Within r²SCAN, orthorhombic V3HfC (Pnma, orthorhombic) is found to have a mean atomic volume of 12.8 Å³/atom.
tetragonal GeS2 (I-42d, tetragonal) was studied in vdW-DF-cx, where its total magnetic moment per atom equals 0.00 μ_B/atom.
Within r²SCAN, Sn7GeO16 (Immm) is found to have a mean atomic volume of 11.7 Å³/atom.
Ca2HfTiO6 (P21/c) was studied in r2SCAN+U, where its calculated band gap Eg equals 3.59 eV.
Within r²SCAN, cubic GaCo6W (Fm-3m, cubic) is found to have a calculated density of 10.93 g/cm³, an E_compound − E_competing phases of 182 meV atom⁻¹, a cohesion energy of 4.76 eV atom⁻¹ and an electronic DOS g(EF) of 0.52 per eV per atom.
The (0001) surface plane of trigonal AlGaSe3 (P31c, trigonal) was studied in r2SCAN+rVV10 (remark: may be polar), where its surface energy γ equals 0.20 J/m².
Within r2SCAN, against HSE06's band edges, the N_O defect in trigonal V2Tl3RbO7 (P3m1, trigonal) is found to have a depth of the impurity acceptor level above the top of the valence band of 0.75 eV and an ionisation energy of the defect's deepest level with respect to the closer band edge of 0.75 eV.
Within B3LYP, tetragonal TiBe8Zn8Ge15N32 (P-4, tetragonal) is found to have a calculated band gap in the presence of spin-orbit coupling of 4.19 eV, a calculated density of 5.38 g/cm³ and an E_compound − E_competing phases of 52 meV atom⁻¹.
Within r²SCAN, the (10-10) surface plane of hexagonal Ga5BeMg3 (P-62m, hexagonal) is found to have a WF of 4.07 eV.
Within r2SCAN+rVV10, CsPt3IrTe2S6 (P-3m1) is found to have a total magnetic moment per atom of 0.00 μ_B/atom.
Within r²SCAN, the (01-11) surface plane of trigonal Zr2LaN3 (P-3m1, trigonal) is found to have a WF of 2.31 eV.
The (100) surface of Y5Ag2 (C2/c) was studied in r²SCAN, where its WF equals 3.15 eV.
The neutral Vac_Al defect in rhombohedral Al2Sc2C3 (R-3m, rhombohedral) was studied in r²SCAN, where its net magnetic moment of the vacancy supercell relative to the pristine supercell equals 0.00 Bohr magnetons.
Within HSE, tetragonal AlTlS2 (I-42d, tetragonal) is found to have a calculated band gap Eg of 3.06 eV.
The (112) surface plane of tetragonal InTlPtPdBa (P4/nmm, tetragonal) was studied in RPBE (remark: on (112), C next to Pt, O to Ba and In), where its RPBE activation energy for CO2 dissociation from the gas phase equals 0.79 eV, its activation barrier Ea for CO2(ads) dissociation calculated with the RPBE functional equals 1.29 eV and its transition-state energy ETS for dissociative adsorption of CO2 with the RPBE functional equals 0.79 eV.
Within r2SCAN+U, monoclinic WO3 (P2/c, monoclinic) is found to have a modulus of rigidity (G) of 50 GPa and a Young's modulus of elasticity of 133 GPa.
tetragonal RuZr3Ba24O31S (P4mm, tetragonal) was studied in r²SCAN (remark: the magnetic order is undecided), where its total magnetic moment per atom equals 0.03 μ_B/atom.
trigonal Ir2Si3 (P-3m1, trigonal) was studied in r²SCAN, where its mean atomic volume equals 14.5 Å³/atom.
Within HSE, orthorhombic GeSe (Pnnm, orthorhombic) is found to have a calculated band gap Eg of 0.28 eV. Experimentally, GeSe (Pnma) has a band gap of 1.0 eV (single crystal, optical absorption).
orthorhombic Ir5Co2Mn (Amm2, orthorhombic) was studied in r²SCAN, where its highest magnetic moment on any atom equals 3.30 Bohr magnetons, its saturation magnetization equals 0.00 T, its absolute DOS spin polarization at EF equals 0.00 % and its energy change from FM to the most stable non-FM ordering equals -60 meV per magnetic atom.
Within r2SCAN+rVV10, As2Se3 (C2/m) is found to have a calculated density of 5.31 g/cm³, an E_compound − E_competing phases of 14 meV atom⁻¹ and a cohesion energy of 2.97 eV atom⁻¹. In experiments on As2Se3 (amorphous), the density is 4.6 g/cm³. In experiments on As2Se3 (phase not stated), the cohesive energy is 2.93 eV per atom (heats of formation).
tetragonal ZrNaSb (P4/nmm, tetragonal) was studied in r²SCAN, where its calculated density equals 4.73 g/cm³, its E_compound − E_competing phases equals 161 meV atom⁻¹, its cohesion energy equals 3.65 eV atom⁻¹ and its electronic DOS g(EF) equals 0.67 per eV per atom.
Within r²SCAN, the (310) surface plane of orthorhombic Pb4Au2Ca5 (Pbam, orthorhombic) (remark: perhaps lowered by a distortion) is found to have a surface energy γ of 0.70 J/m².
orthorhombic NbTi2CrN4 (Cmmm, orthorhombic) was studied in r²SCAN, where its highest magnetic moment on any atom equals 2.21 Bohr magnetons, its saturation magnetization equals 0.00 T, its absolute DOS spin polarization at EF equals 0.00 % and its energy change from FM to the most stable non-FM ordering equals -51 meV per magnetic atom.
The (0001) surface plane of LiNbO3-type ZnPbO3 (R3c, rhombohedral) was studied in r²SCAN (remark: may be polar), where its surface energy γ equals 1.26 J/m².
Within r²SCAN, monoclinic Ti9ScCuO20 (C2/m, monoclinic) is found to have a total magnetic moment per atom of 0.00 μ_B/atom.
Within r²SCAN, hexagonal ReZrSi (P-62m, hexagonal) is found to have a calculated density of 10.56 g/cm³, a cohesion energy of 6.80 eV atom⁻¹ and an electronic DOS g(EF) of 0.24 per eV per atom.
tetragonal Ir8Sr3NaKSi8 (I4mm, tetragonal) was studied in r²SCAN, where its modulus of rigidity (G) equals 51 GPa and its Young's modulus of elasticity equals 122 GPa.
monoclinic VMgSi2O6 (C2/c, monoclinic) was studied in HSE, where its calculated band gap Eg equals 3.36 eV.
rhombohedral Ga2OSe2 (R-3m, rhombohedral) was studied in rev-vdW-DF2, where its mean atomic volume equals 22.8 Å³/atom.
CsK2B6O10Br (Cm) was studied in PBE0, where its total magnetic moment per atom equals 0.00 μ_B/atom.
MnFe2Ge3 (Cmmm) was studied in r²SCAN, where its bulk modulus B equals 108 GPa.